Computed values

At the derived from HSE06, and from the study of self-trapping (r2SCAN+rVV10, with the carrier's self-interaction removed), with any spin-orbit correction level, laurionite-type barium hydroxide iodide shows a theoretical conduction band minimum relative to the small hole polaron level, with any spin-orbit correction to E<sub>g</sub> of 3.26 eV. At the r²SCAN level, MgTa<sub>2</sub>O<sub>6</sub> (magnesium ditantalate) (space group Pbcn, No. 60) shows an average volume per atom of 12 Å3/atom. As measured, MgTa2O6 (P42/mnm) has a volume of 11.38 Å³/atom (diffraction). According to r²SCAN, Mn2Co2Ni2SnGe (space group R-3m) has a net magnetization of 1.3 Bohr magnetons per atom. According to r2SCAN+rVV10, the CsLi<sub>3</sub>Ba<sub>4</sub>As<sub>3</sub>(0001) surface (space group P-6m2, No. 187) has a surface energy per unit area of 0.2 J/m^2.